Computed values

- 1T-PtS2: HSE06+D3(BJ) (remark: doubtful: it relaxed to a cell whose proportions differ from the given one's by over 8%) volume per atom 16.8 Å3/atom; vs experiment: volume = 18.26 Å³/atom (diffraction)
- Sr4N2HCl [#166]: PBEsol volume per atom 20.8 Å3/atom